* CdSnO₃ (R3c, no. 161): SevenNet-0 (machine-learned potential) elastic Debye temperature 420.9 K
* 1T-PtS₂ (P3̄m1, no. 164), fixed PtSe₂ cell: PBE+D3(BJ) mean distance to the nearest neighbour 2.448 Å, mean distance from the S site to its 3 nearest neighbours 2.448 Å
* S (Pbam, no. 55): PBE+D3(BJ) (remark: doubtful) lattice constant a 4.275 Å, lattice constant b 7.642 Å
* LiBaAs (P6̄m2, no. 187): PET-MAD-S 1.6 (machine-learned potential) lowest optical phonon at the zone centre (negative if imaginary) 85.62 cm⁻¹
* BaSrZrSnO6 (F-43m): DFT (PBEsol) formation energy -2.85 eV/atom
* NbWMo₂S₈ (Imm2, no. 44), +1% biaxial strain parallel to (010): PBE+D3(BJ) density of states within about 0.4 eV of the Fermi level 0.227 states/eV per atom, energy relative to the unstrained cell 2.974 meV/atom, mean in-plane stress, positive in tension 2.648 GPa
* KLaSn₂O₆ (P4/mmm, no. 123): SevenNet-l3i5 (machine-learned potential) bulk modulus 147 GPa
* wurtzite GaAs (P63mc): DFT (PBE) lowest optical phonon at the zone centre (negative if imaginary) 56.14 cm⁻¹
* Ga₂AlAs₃ (P3m1, no. 156): r²SCAN+D3(BJ) volume 22.5 Å³/atom
* CdZnTe2 (P3m1), -2.4% biaxial strain in the (0001) plane: bond-order (force field) lowest optical phonon at the zone centre (negative if imaginary) 61.04 cm⁻¹
* AlB2-type TiB₂, [0001], [11̄00] shear strain component = +3.38%: DFT (r2SCAN) lowest optical phonon at the zone centre (negative if imaginary) 486.4 cm⁻¹
* TiMoN2 (P3m1), -3% biaxial strain in the (0001) plane, other dimensions held: DFT (PBE) density of states within about 0.2 eV of the Fermi level 0.492 states/eV per atom, spin polarisation near the Fermi level -6.71 %, largest spin moment on one atom 0.127 μB, energy relative to the unstrained cell 42.50 meV/atom, mean in-plane stress, positive in tension -24.25 GPa
* Pb2CuIn (P4/mmm): MACE-MPA-0 (machine-learned potential) volume 25.6 Å³/atom
* BiScO₃ (Pnma, no. 62): DFT (PBEsol) volume 12.9 Å³/atom; vs observed: BiScO3 (C2): volume 13.73 Å³/atom (diffraction)
* Na2PbSnO4 (P-6m2), at 10 GPa: DFT (PBE) change in volume -11.42 %
* ordered Sn₀.₅Ge₀.₅O₂ (P2/c, no. 13), -3.6% biaxial strain parallel to (100): B3LYP calculated smallest direct gap 4.216 eV
* ScPb₂TaO₆ (Amm2, no. 38): DFT (PBEsol) hole mass (harmonic mean over directions) 0.568 m_e
* Hf₃Si₂ (P6₃/mmc, no. 194): r²SCAN+SOC density of states within about 0.2 eV of the Fermi level 0.533 states/eV per atom
* vacancy-ordered double perovskite Cs₂HfI₆, +3% biaxial strain parallel to (110): PET-OMAD-S (machine-learned potential) volume 44.3 Å³/atom; vs observed: unstrained Cs2HfI6 (Fm-3m): volume 43.46 Å³/atom (diffraction)
* Ru (Fm3̄m, no. 225): DFT-LDA density of states within about 0.4 eV of the Fermi level 1.112 states/eV per atom
* half-Heusler MgCuSb, +1.5% biaxial strain parallel to (001): DFT (PBEsol) (remark: without LO-TO splitting) highest zone-center phonon frequency 223 cm-1
* LiMn₂Te₄ (Fd3̄m, no. 227), FM: DFT-LDA (remark: doubtful: it includes the strain energy of another functional's geometry) formation energy -0.13 eV/atom
* GeSnC (P3m1): DFT (PBE) density of states within about 0.2 eV of the Fermi level 0.373 states/eV per atom
* NaScHf₂O₆ (Amm2, no. 38): DFT (r2SCAN) density 6.420 g/cm³, mean distance to the nearest neighbour 2.033 Å, lattice constant a 8.101 Å, lattice constant b 5.600 Å, lattice constant c 5.940 Å, mean distance from the Na site to its 20 nearest neighbours 3.246 Å
* Si₂CO₆ (C2, no. 5), uniaxially strained by -1.2% along [010]: HSE06@PBE calculated smallest direct gap 8.690 eV
* CdAl₄O₇ (C2/c, no. 15), uniaxially strained by +1.2% along [100]: PET-OMAD-S (machine-learned potential) energy relative to the unstrained cell 0.638 meV/atom, uniaxial stress, positive in tension 1.381 GPa
* Fe₅Ni₂ (C2/m, no. 12), -1.2% biaxial strain parallel to (001): DFT (PBE) net magnetic moment 1.98 μB/atom
* zinc-blende BeO, -0.8% biaxial strain parallel to (111): DFT (PBE) lowest optical phonon at the zone centre (negative if imaginary) 697.5 cm⁻¹, mean electronic relative permittivity 3.103; vs observed: unstrained BeO (wurtzite, P63mc): electronic permittivity 3
* PtAl₄ (C2/m, no. 12), at p = 10 GPa: DFT (r2SCAN) density of states within about 0.2 eV of the Fermi level 0.285 states/eV per atom
* GaSb (F-43m), on the lattice of InSb: MACE-MPA-0+D3(BJ) (machine-learned potential) (remark: without LO-TO splitting) highest zone-center phonon frequency 163 cm-1; vs observed: unstrained GaSb (zinc blende, F-43m): highest zone-centre phonon 225.6 cm⁻¹ (Raman scattering)
* PbSnO₂ (Cmc2₁, no. 36), at p = 3 GPa: rVV10 volume 17.6 Å³/atom
* Ge2SSe, sheet, +2% biaxial strain in its plane: DFT (PBE) (remark: doubtful) mean electron effective mass 0.22 m_e